How well do first-principles methods describe marcasite-type RuTe2 (Pnnm)?

### Volume
| source | value | notes |
|---|---|---|
| TPSS | 23.16 Å³/atom | calculated |
| PET-MAD-S 1.6 (machine-learned potential) | 23.08 Å³/atom | calculated |
| PBE | 23.45 Å³/atom | calculated |
| r2SCANh | 22.85 Å³/atom | calculated |
| PBEsol | 22.5 Å³/atom | calculated |
| r²SCAN | 23.13 Å³/atom | calculated |
| PBE+rVV10L | 23.14 Å³/atom | calculated |
| WC | 22.47 Å³/atom | calculated |
| r2SCAN+rVV10 | 22.86 Å³/atom | calculated |
| PET-OMAD-S (machine-learned potential) | 22.75 Å³/atom | calculated |
| HSE06 | 22.54 Å³/atom | calculated |
| LDA | 22.4 Å³/atom | calculated |
| PET-OMat-S (machine-learned potential) | 23.41 Å³/atom | calculated |
| experiment | 22.66 Å³/atom | diffraction |